When an atomically thin sheet of Sb2Te3 (180°-twisted bilayer, Te-on-Te stacking) is calculated with PBE+D3(BJ), the ionization potential is 4.71 eV.
We ran rSCAN on WMoP2As2 in Cm, no. 8 and found that its volume is 15.8 Å³ per atom.
We ran PET-OMAD-S (machine-learned potential) on Pd2SiGe in Pmc21 (3 + 3 superlattice) and found that its volume is 15.2 Å³ per atom.
We ran GGA-PBE on an atomically thin sheet of VTe2 (180°-twisted bilayer, Te-on-V stacking) and found that its net moment is 0.31 μB per atom.
We ran SCAN on ScTaRu2 in Fm-3m and found that its density of states within about 0.4 eV of the Fermi level is 0.183 states/eV per atom.
When CsRbAu2Te2 in P2/m (2 + 2 superlattice) is calculated with HSE, the calculated band gap is 1.71 eV.
When PdPtNi2Ge4 in Pm (2 + 2 superlattice) is calculated with PET-OMat-S (machine-learned potential), the volume is 15.2 Å³ per atom.
When AlGaP2 in P-4m2, no. 115 ((3,3) superlattice) is calculated with PBEsol+D3(BJ), the volume is 20.1 Å³ per atom.
When TiAl in P-6m2, no. 187 ((1,1) superlattice) is calculated with GGA-PBEsol, the volume is 16.2 Å³ per atom.
We ran PET-MAD-S 1.6+D3(BJ) (machine-learned potential) on KNaLi2Cl2I2 in R3m, no. 160 ((1,1) superlattice) and found that its elastic constant C11 is 19.70 GPa, its elastic constant C12 is 32.38 GPa, its elastic constant C13 is 16.86 GPa, its elastic constant C33 is 43.59 GPa and its elastic constant C44 is 6.91 GPa.
We ran r2SCAN+rVV10 on Li4ZnFeO4 in P-3m1 (1 + 1 superlattice) and found that its net moment is 0.40 μB per atom.
When cubic CsPbF3 is calculated with GGA-PBEsol, the volume is 22.2 Å³ per atom. In the lab, it shows a volume of 22.12 Å³/atom (diffraction).
We ran SevenNet-l3i5 (machine-learned potential) on Zn2SeTe in Pmn21 and found that its energy of formation is -0.57 eV per atom.
We ran GGA-PBEsol on BaSrZrSnO6 in P4/mmm, no. 123 ((2,2) superlattice) and found that its density is 6.272 g/cm³, its mean distance to the nearest neighbour is 2.222 Å, its lattice constant a is 4.134 Å, its lattice constant c is 16.45 Å, its mean distance from Sn to its 6 nearest neighbours is 2.056 Å and its mean distance from Zr to its 6 nearest neighbours is 2.071 Å.
When an atomically thin sheet of BiSbTe3 (180°-twisted bilayer, Te-on-Te stacking) is calculated with PBEsol+D3(BJ) (remark: doubtful), the electron affinity is 4.33 eV.
We ran WC on MnAs in Pnma, no. 62 and found that its density of states within about 0.4 eV of the Fermi level is 0.629 states/eV per atom, its spin polarisation near the Fermi level is -36.81 % and its largest spin moment on one atom is 1.728 μB. As measured, MnAs (P63/mmc) has an ordered moment of 3.3 μB (for Mn, 4 K, neutron diffraction).
When BiTeF in P63mc, no. 186 is calculated with r²SCAN (remark: doubtful), the mean electron mass is 0.30 electron masses.
When an atomically thin sheet of PtSe2 (bilayer, one layer rotated by 180°, Se over deeper-lying Se) is calculated with r²SCAN (remark: doubtful), the electron affinity is 4.53 eV.
We ran PW91 on an atomically thin sheet of SnBiSbTe4 (bilayer, 0° twist, Te atop Bi) (remark: doubtful) and found that its electron affinity is 4.11 eV.
When Cd2Hg2SeSTe2 in Pmm2, no. 25 ((2,2) superlattice) is calculated with PET-OMat-S (machine-learned potential), the volume is 32.4 Å³ per atom.
When Y2PtAuZn2 in P4mm, no. 99 ((1,1) superlattice) is calculated with PW91+SOC, the density of states within about 0.4 eV of the Fermi level is 0.410 states/eV per atom.
When TiCoPtAl in Pmmm, no. 47 is calculated with r²SCAN, the volume is 13.7 Å³ per atom.
When AlIn2GaN4 in Pm, no. 6 ((2,2) superlattice) is calculated with PET-OMat-S (machine-learned potential), the volume is 13.5 Å³ per atom.
We ran GGA-PBE on CoNiPd in P3m1 and found that its density of states within about 0.4 eV of the Fermi level is 1.259 states/eV per atom, its spin polarisation near the Fermi level is -68.56 % and its largest spin moment on one atom is 1.865 μB.